{"compound": "YZr2Co3", "space_group": "P4/mmm", "method": "DFT (PBEsol)", "average volume per atom [Å3/atom]": 16}
{"compound": "Ni3O4", "space_group": "Cmmm", "method": "DFT (PBEsol)", "average volume per atom [Å3/atom]": 9}
{"compound": "MgHg5Te6", "space_group": "P3m1, #156", "system": "+1.5% [11-20] uniaxial strain", "method": "r2SCAN meta-GGA", "average volume per atom [Å3/atom]": 35}
{"compound": "Ti2Ta2Nb2C3", "space_group": "C2/m, #12", "method": "SevenNet-0 (machine-learned potential)", "average volume per atom [Å3/atom]": 14}
{"compound": "Nb5Ni", "space_group": "Cmmm, #65", "system": "+2% [001] uniaxial strain", "method": "DFT (PBEsol)", "average volume per atom [Å3/atom]": 16, "experiment": "unstrained Nb5Ni (Fd-3m): volume = 16.44 Å³/atom (diffraction)"}
{"compound": "MgHgSn2Sb4", "space_group": "I-4, #82", "method": "DFT (PBEsol)", "average volume per atom [Å3/atom]": 34}
{"compound": "FeTe", "space_group": "Fm-3m", "method": "r2SCAN meta-GGA", "remark": "not the ground state; doubtful", "average volume per atom [Å3/atom]": 22, "experiment": "FeTe (P63/mmc): volume = 17.67 Å³/atom (diffraction)"}
{"compound": "VCo3", "space_group": "P63/mmc, #194", "system": "(0001)-plane biaxial strain: -1.5%", "method": "MEAM (force field)", "average volume per atom [Å3/atom]": 11, "experiment": "unstrained VCo3 (P6/mmm): volume = 11.21 Å³/atom (diffraction)"}
{"compound": "InAl4PSb4", "space_group": "I-4", "system": "at 1.5 GPa", "method": "r2SCAN meta-GGA", "average volume per atom [Å3/atom]": 28}
{"compound": "Hf2TiGe2", "space_group": "P4/mbm, #127", "method": "BEEF-vdW", "average volume per atom [Å3/atom]": 18}
{"compound": "Ta2GaC", "space_group": "R-3m", "method": "r2SCAN meta-GGA", "average volume per atom [Å3/atom]": 14}
{"compound": "Pd6NiAu", "space_group": "P4/mmm, #123", "system": "FM state", "method": "r2SCAN meta-GGA", "average volume per atom [Å3/atom]": 15}